At the PBEsol level, Pd2Co5 [C2/m, #12] shows a ΔHf of 0.08 eV per atom.

According to r²SCAN, GeWS2Se2 [C2/m] (remark: doubtful: it includes the strain energy of another functional's geometry) has a ΔHf of -0.35 eV per atom.

According to SCAN, CH3F [P2_1/c, #14] (remark: doubtful: it includes the strain energy of another functional's geometry) has a ΔHf of -0.64 eV per atom.

According to SCAN+rVV10, Tl3ClBr2 [P-3m1, #164] has a ΔHf of -1.05 eV per atom.

According to r²SCAN+D3(BJ), Ti2ZrSe6 [P-31m, #162] has a ΔHf of -1.38 eV per atom.

According to HSE06, Cu2GeS2Te [Imm2, #44] has a ΔHf of -0.34 eV per atom.

At the PBEsol level, Al3IrTa2 [P6_3/mmc, #194] shows a ΔHf of -0.55 eV per atom.

At the PBEsol level, ordered Ba0.25Sr0.5Ca0.25MgCoSn2 [I4/mmm, #139] shows a ΔHf of -0.26 eV per atom.

According to vdW-DF-cx, Ge2H6Cl5SeTa [Cmc2_1, #36] (remark: doubtful: it includes the strain energy of another functional's geometry) has a ΔHf of -0.64 eV per atom.

At the r²SCAN level, BeAg2PbTe4 [Ama2] shows a ΔHf of -0.15 eV per atom.

According to r²SCAN, Cu2SO4 [P2/c, #13] (remark: doubtful: it includes the strain energy of another functional's geometry) has a ΔHf of -0.91 eV per atom. As measured, Cu2SO4 (Fddd) has a formation enthalpy of -179.6 kcal/mol (298 K).

According to BEEF-vdW, NiGe [F-43m] has a ΔHf of 0.26 eV per atom.

According to rSCAN, P-AlTi3C (remark: doubtful: it includes the strain energy of another functional's geometry) has a ΔHf of -0.70 eV per atom.

According to PBEsol, FeRu2Co [P4/mmm, #123] has a ΔHf of 0.14 eV per atom.

At the LDA level, Sb2TeO6 [Ccce, #68] (remark: doubtful: it includes the strain energy of another functional's geometry) shows a ΔHf of -1.30 eV per atom.

At the r²SCAN level, BiAsTe3 [P21/m] shows a ΔHf of -0.08 eV per atom.

According to LDA, Cd3Au2Y3 [P-62m, #189] (remark: doubtful: it includes the strain energy of another functional's geometry) has a ΔHf of -0.63 eV per atom.

According to vdW-DF2, AlZnMg6 [Amm2, #38] (remark: doubtful: it includes the strain energy of another functional's geometry) has a ΔHf of -0.03 eV per atom.

According to SCAN, AuAgNa2S2 [P-6m2, #187] (remark: doubtful: it includes the strain energy of another functional's geometry) has a ΔHf of -0.68 eV per atom.

According to BEEF-vdW, In4Au [I4_1/a, #88] (remark: doubtful: it includes the strain energy of another functional's geometry) has a ΔHf of -0.03 eV per atom.

According to PBEsol, Pd2Pt2Ba2Sb3 [I-4m2, #119] has a ΔHf of -0.74 eV per atom.

According to PET-OMAD-S (machine-learned potential), ordered Si0.5Sn0.5 [P4_122, #91] has a ΔHf of 0.14 eV per atom.

At the HSE06 level, In3MgIr [Pm-3m, #221] (remark: doubtful: it includes the strain energy of another functional's geometry) shows a ΔHf of -0.06 eV per atom.

According to WC, Al6Ga2Fe [P-62m, #189] has a ΔHf of -0.13 eV per atom.

At the PBE level, Ni13Sc2Ca3 [R-3m, #166] shows a ΔHf of -0.27 eV per atom.

According to LDA, ordered BaMg2Zn0.5Cd0.5Au [P4mm, #99] (remark: doubtful: it includes the strain energy of another functional's geometry) has a ΔHf of -0.37 eV per atom.

At the PBEsol level, BiSbOTe2 [Cmc2_1, #36] shows a ΔHf of -0.42 eV per atom.

At the MACE-MPA-0 (machine-learned potential) level, PbGeSO6 [P312, #149] shows a ΔHf of -1.31 eV per atom.

According to SevenNet-0 (machine-learned potential), Fe2AgS4 [Fd-3m] (remark: not the ground state) has a ΔHf of -0.32 eV per atom.

At the SevenNet-l3i5 (machine-learned potential) level, ScTe2 [Immm, #71] shows a ΔHf of -1.01 eV per atom.

At the r²SCAN level, Ni3Ti [Pmmn, #59] shows a ΔHf of -0.41 eV per atom. In experiments on Ni3Ti (P63/mmc), the formation enthalpy is -169 kJ/mol (by direct synthesis calorimetry).

At the PET-OMat-S (machine-learned potential) level, NiCo2Mo [P4/mmm, #123] shows a ΔHf of 0.01 eV per atom.